Simulation summary

Na3TaNb2O9 [P-3m1], +3% biaxial strain in the (0001) plane by HSE06@PBE → calculated smallest direct gap 3.699 eV
InGaS₂, two-dimensional structure by PBE0@PBE → calculated smallest direct gap 3.695 eV
GeHfO3 [I4/m] by DFT-PBE → calculated smallest direct gap 1.903 eV
HfTi₂SiO₈ [Pmm2] by GW (G0W0@PBE) → calculated smallest direct gap 4.155 eV
WMoSe3Te, sheet by DFT-r2SCAN → calculated smallest direct gap 1.489 eV
rock-salt NaBr [Fm-3m], -1.2% biaxial strain in the (001) plane by HSE06@PBE → calculated smallest direct gap 5.360 eV [experiment: unstrained NaBr (Fm-3m): optical gap 6.7 eV (lowest absorption peak)]
SbTiNbO₆ [P-1], +1% biaxial strain in the (001) plane by DFT-r2SCAN → calculated smallest direct gap 2.538 eV
PbZrBr6, sheet, +3% biaxial strain in its plane by rSCAN → calculated smallest direct gap 3.122 eV
Ba2HgGa2O6 [R-3m] by DFT-PBEsol → calculated smallest direct gap 0.621 eV
Mg2CdZn3O6 [Cm], -1.5% uniaxial strain along [001] by HSE06@PBE → calculated smallest direct gap 2.826 eV
Hf2Zr3O10 [I4/mmm], +1% biaxial strain in the (001) plane by DFT-PBE → calculated smallest direct gap 3.294 eV
zinc-blende InP [F-43m], +2.4% shear strain between [110] and [001] by DFT-r2SCAN → calculated smallest direct gap 0.941 eV [experiment: unstrained InP (cubic (-43m), F-43m): band gap 1.35 eV]
Ba₂TiSnO₆ [P4/mmm], +4.5% uniaxial strain along [110], other dimensions held by RPBE → calculated smallest direct gap 1.811 eV
BiSbSeTe₂, two-dimensional structure by HSE06@PBE → calculated smallest direct gap 1.424 eV
InAlAsSb [Pmm2], on the lattice of InGaAsSb by AM05 → calculated smallest direct gap 0.224 eV
Y₄Sb₂S₃ [P-43m] by LAK → calculated smallest direct gap 0.209 eV
wurtzite AlP [P6₃mc], -1% biaxial strain in the (0001) plane by HSE06@PBE → calculated smallest direct gap 3.413 eV [experiment: unstrained AlP (F-43m): smallest direct gap 3.6 eV (298 K, at zone centre)]
rutile (TiO₂), +3% biaxial strain in the (100) plane by DFT (LDA) → calculated smallest direct gap 1.931 eV [experiment: unstrained TiO2 (rutile, P42/mnm): smallest direct gap 3.2 eV]
SrPbSnTiO6 [I-4] by DFT-HSE06 → calculated smallest direct gap 4.487 eV
AlPS₄ [P-42c], +3% biaxial strain in the (001) plane, other dimensions held by HSE06@PBE → calculated smallest direct gap 3.976 eV
GeSi₂N₄ [P2₁/m] by PBE0@PBE → calculated smallest direct gap 5.982 eV
AlTaO₄ [P-4m2], at 16 GPa by r²SCANh → calculated smallest direct gap 4.435 eV
BeZn₂S₂Se [P3m1] by DFT-PBE → calculated smallest direct gap 2.141 eV
Cd₅S₄Se [Cm], +2% biaxial strain in the (010) plane by DFT-r2SCAN → calculated smallest direct gap 1.181 eV